{"formula": "Cu2O", "sg": "Pn-3m", "case": "(311) surface, 6.4 Å film", "xc": "PBEsol", "E_surf [J/m^2]": 0.86}
{"formula": "lutetium orthotantalate (LuTaO₄)", "sg": "I4₁/a", "xc": "HSE06", "cell volume per atom [Å³/atom]": 12.0, "observed": "LuTaO4 (P2/c): volume = 11.92 Å³/atom (diffraction)"}
{"formula": "Rb₂ReCl₆", "sg": "Fm3̄m", "case": "neutral Cl vacancy defect (Vac_{Cl}), 36-atom host supercell, chemical potentials taken from the elemental phases", "xc": "PBEsol", "remark": "not the ground state", "formation energy E_f [eV]": 2.97}
{"formula": "BeCu₂SiSe₄", "sg": "I4̄2m", "case": "Se-site As (As_{Se}), doped with 12.5% arsenic", "xc": "HSE06", "computed maximum gap around the Fermi energy [eV]": 0.893, "computed E_gap (HOMO-LUMO) [eV]": 0.000}
{"formula": "Al2In2NPAs2", "sg": "Pmm2", "xc": "PET-OMAD-S (machine-learned potential)", "cell volume per atom [Å³/atom]": 20.9}
{"formula": "BaScAuS₃", "sg": "P2₁/m", "case": "(010) face, 9.8 Å slab", "xc": "N12", "remark": "doubtful: it includes the strain energy of another functional's geometry", "E_surf [J/m^2]": 0.34}
{"formula": "ordered GeS₀.₅Te₀.₅", "sg": "R3m", "case": "(112̄0) face, 4.0 Å slab", "xc": "PBEsol", "mean nearest-neighbour (NN) spacing [Å]": 2.519, "film thickness measured between the outermost atomic centers [Å]": 2.237, "minimum nearest-neighbour distance [Å]": 2.431}
{"formula": "Ge3Si7C2", "sg": "P3m1", "case": "In substituting for Ge (next to 1 Ge and 3 Si), 1 in 12", "xc": "PBEsol", "electronic density of states near the Fermi level (within about 0.4 eV) [states/eV per atom]": 0.150}
{"formula": "Na₂TiTeO₆", "sg": "R3̄", "xc": "MACE-MPA-0 (machine-learned potential)", "bulk modulus K [GPa]": 138}
{"formula": "Rb2AsP2", "sg": "Fmmm", "case": "neutral Rb vacancy (8-fold site), 50-atom cell, from the pure elements", "xc": "r²SCAN+D3(BJ)", "formation energy E_f [eV]": 2.10}
{"formula": "ordered Mg₀.₅Cd₀.₅S", "sg": "Pmmn", "case": "(010) face, 15.9 Å slab", "xc": "HSE06", "computed energy gap [eV]": 2.30}
{"formula": "In5NAs4", "sg": "I-4", "case": "neutral In vacancy (next to 1 N), 30-atom cell, from the pure elements", "xc": "r2SCAN", "formation energy E_f [eV]": 3.89}
{"formula": "Ru₇Co₃", "sg": "P6̄m2", "xc": "r²SCAN-L", "remark": "doubtful: it includes the strain energy of another functional's geometry", "heat of formation [eV atom⁻¹]": 0.12}
{"formula": "Zr₄Pt₂Pd₂AlGa₃", "sg": "Imm2", "xc": "r2SCAN", "cell volume per atom [Å³/atom]": 17.2}
{"formula": "Cu₄Ge", "sg": "I4/m", "xc": "WC", "electronic density of states near the Fermi level (within about 0.4 eV) [states/eV per atom]": 0.260}
{"formula": "FeCuO₃", "sg": "R3̄", "case": "(0001) face, 4.5 Å slab", "xc": "PBEsol+SOC", "remark": "not the ground state", "largest atomic spin magnetic moment [μ_B]": 1.967, "largest single-atom μ_orb (magnitude) [μ_B]": 0.061}
{"formula": "Sc₄Pd₄SnPb", "sg": "P4/m", "xc": "PBEsol", "computed energy gap [eV]": 0.00}
{"formula": "Ir2CoGa4", "sg": "R-3m", "case": "Rh substituting for Ir, 1 in 8", "xc": "PBEsol+DMFT", "largest screened d-shell local moment in the paramagnetic phase [μ_B]": 0.339, "largest instantaneous d-shell moment m_inst [μ_B]": 1.437}
{"formula": "SrRh₂Al₂", "sg": "P4/nmm", "case": "(100) face, 8.6 Å slab", "xc": "r2SCAN", "mean nearest-neighbour (NN) spacing [Å]": 2.573, "film thickness measured between the outermost atomic centers [Å]": 6.720, "minimum nearest-neighbour distance [Å]": 2.387}
{"formula": "L12 TaCo₃", "sg": "Pm3̄m", "case": "Co-site Au (Au_{Co}), substituted fraction x = 1/24", "xc": "r2SCAN", "electronic density of states near the Fermi level (within about 0.4 eV) [states/eV per atom]": 0.794}
{"formula": "ScTeS", "sg": "Cmcm", "case": "neutral O interstitial, 36-atom cell, from the pure elements", "xc": "optPBE-vdW", "remark": "doubtful: it includes the strain energy of another functional's geometry", "formation energy E_f [eV]": -2.31}
{"formula": "barium digermanide (BaGe₂)", "sg": "Pnma", "case": "Ge-site Tl (Tl_{Ge}) (site 1 of 3), substituted fraction x = 1/32", "xc": "HSE06", "computed maximum gap around the Fermi energy [eV]": 0.608, "computed E_gap (HOMO-LUMO) [eV]": 0.000, "observed": "undoped BaGe2 (orthorhombic, Pnma): band gap = 1.0 eV"}
{"formula": "spinel nickel orthogermanate", "case": "Ge-site Cr (Cr_{Ge}), substituted fraction x = 1/4", "xc": "r²SCAN+rVV10", "total spin magnetic moment of the cell [μ_B]": 18, "largest atomic spin magnetic moment [μ_B]": 1.826}
{"formula": "OsBiSe", "sg": "P21/c", "xc": "PET-OMat-S (machine-learned potential)", "cell volume per atom [Å³/atom]": 21.9}